Computed values

NaCrTeS4 in P2/m (-1.5% uniaxial strain along [010]) was studied in GGA-PBE, where its volume equals 23.7 Å³ per atom.

Sn4TaS10 in P-3m1 (uniaxially strained by +0.8% along [1-100]) was studied in rVV10, where its average Poisson strain equals -0.208 %.

Within LDA (VWN), WMoTe4 in P-6m2 is found to have a computed smallest direct gap of 0.924 eV.

PtK2C2 in P-3m1 (+4.5% (11-20) biaxial strain) was studied in GGA-PBEsol, where its strain component in the direction normal to (11-20) equals -3.146 %.

Within EAM (force field), Fe7Co in Im-3m (-1.2% biaxial strain in the (001) plane) is found to have an energy difference ΔE with respect to the unstrained lattice of 1.955 meV per atom and a mean in-plane stress σ∥ (positive = tensile) of -2.216 GPa.

A sheet of Bi2Se3 was studied in DFT-LDA, where its ionization potential equals 6.09 eV.

cubic InP in F-43m was studied in PBE+D3(BJ), where its volume equals 25.6 Å³ per atom. In the lab, it shows a volume of 25.27 Å³/atom (diffraction).

Within HSEsol, CdPb5Te6 in C2/m (uniaxially strained by +3% along [010]) is found to have a computed Eg of 1.04 eV.

Within PET-OMat-S (machine-learned potential), MgGeSi2P4 in I-4 is found to have a c11 of 115.8 GPa, a c12 of 59.32 GPa, a c13 of 44.84 GPa, a c33 of 52.27 GPa and a c44 of 23.84 GPa.

Ge3N4 in I-43d was studied in GLLB-SC (remark: doubtful), where its harmonic average of the effective mass of holes over crystal directions equals 1.726 m0.

Within DFT-LDA, omega-Ti is found to have a volume of 15.8 Å³ per atom. As measured, Ti (P63/mmc) has a volume of 17.66 Å³/atom (diffraction).

Within PET-OMAD-S+D3(BJ) (machine-learned potential), AlGaP2 in R3m is found to have a volume of 19.8 Å³ per atom.

TaNbC2 in P4/mmm was studied in DFT-LDA, where its incompressibility equals 351 GPa.

Within rev-vdW-DF2, ScInPI in P4mm is found to have a volume of 30.0 Å³ per atom.

Sn3Cu in C2/m was studied in GGA-PBEsol, where its E_f equals 0.06 eV per atom.

TiVC in P3m1 was studied in optB88-vdW, where its DOS near EF (about ±0.2 eV) equals 1.087 states/eV per atom and its ⟨vF⟩ equals 2.192 10⁵ m/s.

GaAl2InSe6 in Cm was studied in SevenNet-0 (machine-learned potential) (remark: doubtful: it relaxed to a cell whose proportions differ from the given one's by over 8%), where its frequency of the lowest Γ-point optical mode (negative values denote imaginary frequencies) equals 32.90 cm-1.

FeW in Cmmm (ε = +2% along [001], all other strain components zero) was studied in GGA-PBEsol, where its net spin moment equals 0.00 μ_B/atom.

Within GGA-PBE, SnMg2SiO6 in R3 is found to have an incompressibility of 157 GPa.

Within GGA-PBE, AuLi2Ge in F-43m (pressure: 4.5 GPa) is found to have a volume of 14.4 Å³ per atom. In experiments on AuLi2Ge (F-43m) at ambient pressure, the volume is 14.68 Å³/atom (diffraction).

Ta4Si3Ge in Pmmm was studied in PET-OMat-S (machine-learned potential), where its frequency of the lowest Γ-point optical mode (negative values denote imaginary frequencies) equals -97.78 cm-1.

Within GGA-PBE, hcp Ni in P6_3/mmc is found to have a νH of 0.325, a longitudinal sound velocity vl (polycrystalline) of 5.790 km/s, a vt (polycrystal) of 2.947 km/s and a Debye temperature (elastic) of 443.4 K. When Ni (A1 (fcc), Fm-3m) is measured, the Poisson's ratio is 0.304. When Ni (Fm-3m) is measured, the longitudinal speed of sound is 5630 m/s, or 5.63 km/s (from measured elastic properties), the transverse speed of sound is 2990 m/s (polycrystal, unmagnetized) and the Debye temperature is 390 K (295 K).

Within r2SCAN+rVV10, WZrSe4 in P3m1 is found to have a density ρ of 7.053 g/cm3, an average nearest-neighbour interatomic distance of 2.615 Å, a cell length a of 3.579 Å, a unit-cell edge length c of 12.54 Å and an average distance from the Zr site to its 6 nearest neighbors of 2.653 Å.

Ag2ClI in P3m1 was studied in DFT-LDA, where its CBM effective mass equals 0.18 m0.